Q: What does PBEsol give for ordered Rb0.25K0.5Na0.25Br in P2/m, No. 10 (+1.5% biaxial strain in the (001) plane) (remark: without LO-TO splitting)?
A: The ω_max(Γ) is 143 1/cm.

Task: estimate the MACE-MPA-0+D3(BJ) (machine-learned potential) result for Cd4SnTe5 in R3m, No. 160 (remark: without LO-TO splitting).
Answer: ω_max(Γ) 161 1/cm

Task: estimate the HSE12 result for Co2Zn2Ge in P-3m1, No. 164 (remark: without LO-TO splitting).
Answer: ω_max(Γ) 290 1/cm

Task: estimate the PET-OMAD-S (machine-learned potential) result for L21 TiPd2In (remark: without LO-TO splitting).
Answer: ω_max(Γ) 182 1/cm

Task: estimate the PET-OMat-S (machine-learned potential) result for ordered Ge0.125Si0.875 in Cm, No. 8 (remark: without LO-TO splitting).
Answer: ω_max(Γ) 498 1/cm

Q: What does MACE-MPA-0 (machine-learned potential) give for BaLaPt4 in F-43m, No. 216 (remark: without LO-TO splitting)?
A: The ω_max(Γ) is 176 1/cm.

Task: estimate the r2SCAN result for CuGaSTe in I212121, No. 24 (on the lattice of CuAlSTe) (remark: without LO-TO splitting).
Answer: ω_max(Γ) 304 1/cm

Q: What does HSE06 give for Ag2AuTlTiTe4 in P-42m (remark: without LO-TO splitting)?
A: The ω_max(Γ) is 270 1/cm.

Task: estimate the PBE0 result for gallium(III) nitride (+1% biaxial strain in the (10-10) plane) (remark: without LO-TO splitting).
Answer: ω_max(Γ) 695 1/cm
In the lab, unstrained GaN (P63mc) shows a highest zone-centre phonon of 692 cm⁻¹ (300 K, inelastic x-ray scattering).

Task: estimate the r2SCAN result for distrontium cuprate in Immm, No. 71 (remark: without LO-TO splitting).
Answer: ω_max(Γ) 528 1/cm

Task: estimate the MACE-MPA-0 (machine-learned potential) result for ordered Sn0.25Ge0.5Si0.25O2 in P-4, No. 81 (remark: without LO-TO splitting).
Answer: ω_max(Γ) 942 1/cm

Q: What does r2SCAN give for PdIn3Zn4 in P4/mmm (remark: without LO-TO splitting)?
A: The ω_max(Γ) is 178 1/cm.

Q: What does PBEsol give for RbAuSe in Cmcm, No. 63 (remark: without LO-TO splitting)?
A: The ω_max(Γ) is 236 1/cm.

Q: What does Stillinger-Weber (force field) give for ordered Cd0.2Hg0.8Se0.8Te0.2 in Cm, No. 8 (remark: without LO-TO splitting)?
A: The ω_max(Γ) is 235 1/cm.

Q: What does PBEsol give for NbNi2Ga in P4/mmm, No. 123 (remark: without LO-TO splitting)?
A: The ω_max(Γ) is 246 1/cm.

Task: estimate the PBEsol result for Ba3As2P4N8O6 in P-1, No. 2 (+2.4% uniaxial strain along [001], other dimensions held) (remark: without LO-TO splitting).
Answer: ω_max(Γ) 1150 1/cm